1. cubic Mn$_7$Sn in Fm$\bar{3}$m: DFT (PBEsol) (remark: doubtful) ΔH$_f$ 0.18 eV atom⁻¹
2. BaY2Se3 in P-3m1, P3m1 order with 33% unlike pairs: SevenNet-0 (machine-learned potential) ΔE vs. C2/m order 0.001 meV atom⁻¹
3. Zr5NiZn4 in P4/mmm: DFT (r2SCAN) (remark: doubtful: the average over energy may be far from the value at the Fermi level itself, and can even change the other way) DOS near E$_F$ (about ±0.2 eV) 0.727 states/eV per atom
4. orthorhombic Ga$_4$AlInN$_6$ in Cmmm: hybrid DFT (HSE06) mean atomic volume 9.8 A^3/atom
5. monoclinic Sr$_2$YRuO$_6$ in C2/m: PBEsol+SOC magnetization M 0.30 μ_B/atom
6. hexagonal CrN in P$\bar{6}$m2: TPSS calculated band gap 0.00 eV
7. WZ AlAs: PBEsol+D3 calculated band gap 1.72 eV; vs measured: AlAs (F-43m): band gap = 2.15 eV (300 K)
8. CeFe2Al3 in P6/mmm: DFT-LDA DOS near E$_F$ (about ±0.4 eV) 1.715 states/eV per atom, largest local magnetic moment (spin contribution) 1.260 Bohr magnetons
9. trigonal HfTaSnSe$_6$ in P3m1: rev-vdW-DF2 mean atomic volume 24.3 A^3/atom
10. RbKHgSb in P63mc: DFT (r2SCAN) ρ$_{calc}$ 4.806 g cm⁻³, mean nearest-neighbour distance 3.432 angstrom, lattice parameter along the a axis 5.612 angstrom, c lattice constant 11.32 angstrom, minimum pair distance r$_{min}$ around Hg sites 3.247 angstrom
11. trigonal LaIrSbO$_6$ in P$\bar{3}$1c: MS-B86bl DOS near E$_F$ (about ±0.4 eV) 0.450 states/eV per atom, spin polarization P close to the Fermi level -56.30 %, largest local magnetic moment (spin contribution) 0.648 Bohr magnetons
12. orthorhombic Zr$_3$GaN in Cmcm, +2% uniaxial strain along [001], other dimensions held: DFT (r2SCAN) DOS near E$_F$ (about ±0.2 eV) 0.521 states/eV per atom, energy difference ΔE with respect to the unstrained lattice 5.759 meV atom⁻¹, stress along the uniaxial loading direction (positive for tension) 5.324 GPa
13. YMoN2 in R-3m: DFT (PBEsol) mean atomic volume 11.5 A^3/atom
14. trigonal Pb$_3$Nb$_2$HfO$_9$ in P$\bar{3}$m1: DFT (PBEsol) frequency of the lowest Γ-point optical mode (negative values denote imaginary frequencies) -51.86 cm⁻¹
15. C22H18N2O2S4 in P21/c: rVV10 mean atomic volume 10.8 A^3/atom; vs measured: volume = 11.51 Å³/atom (298 K, diffraction)
16. tetragonal TiV$_3$Mn$_8$ in P$\bar{4}$m2: DFT (r2SCAN) ρ$_{calc}$ 7.531 g cm⁻³, mean nearest-neighbour distance 2.430 angstrom, lattice parameter along the a axis 4.640 angstrom, c lattice constant 6.556 angstrom, average Mn-site bond length (6 nearest neighbors) 2.319 angstrom